NaCo2As3O10 (P-1): theory against experiment

Volume. In the lab it is 12.44 Å³/atom (298 K, diffraction). Calculations give 12.48 Å³/atom with r²SCAN+U.